cubic YSn3 (Fm-3m) (at 2 GPa) was studied in DFT-PBEsol, where its volume equals 25.8 Å³/atom. Within DFT-PBEsol, tetragonal RbAgO (P4/nmm) is found to have a volume of 24.9 Å³/atom. When RbAgO (I-4m2) is measured, the volume is 24.55 Å³/atom (diffraction). Within DFT-PBEsol, orthorhombic Pd3Sn (Pmmn) (-0.8% biaxial strain in the (100) plane) is found to have a volume of 15.6 Å³/atom. Experimentally, unstrained Pd3Sn (Pm-3m) has a volume of 15.61 Å³/atom (diffraction). rhombohedral LaLuAl2O6 (R32) (-1.2% biaxial strain in the (0001) plane) was studied in DFT-PBE, where its volume equals 10.5 Å³/atom. monoclinic TiSiO4 (titanium orthosilicate) (P2/c) (at 16 GPa) was studied in SevenNet-l3i5 (machine-learned potential), where its volume equals 9.3 Å³/atom. Within SevenNet-l3i5 (machine-learned potential), tetragonal CrN (chromium(III) nitride) (I4/mmm) is found to have a volume of 9.0 Å³/atom. As measured, CrN (Fm-3m) has a volume of 8.92 Å³/atom (diffraction). Ir3Co3Al2 (P-6m2) was studied in DFT (LDA) (remark: doubtful), where its volume equals 12.3 Å³/atom. Within SevenNet-l3i5 (machine-learned potential), cubic Nb (columbium) (Im-3m) is found to have a volume of 18.3 Å³/atom. In the lab, it shows a volume of 18.56 Å³/atom (diffraction).